RbUO3Cl (P21/m): theory against experiment

Volume
- calculated, PBEsol+SOC: 20.74 Å³/atom
- calculated, DFT-PBEsol: 20.72 Å³/atom
- calculated, MACE-MPA-0 (machine-learned potential): 22.69 Å³/atom
- calculated, DFT-r2SCAN: 21.24 Å³/atom
- calculated, PET-OMat-S (machine-learned potential): 22.2 Å³/atom
- calculated, r²SCAN+rVV10: 20.47 Å³/atom
- calculated, r²SCAN+SOC: 21.18 Å³/atom
- expt.: 20.88 Å³/atom (296 K, diffraction)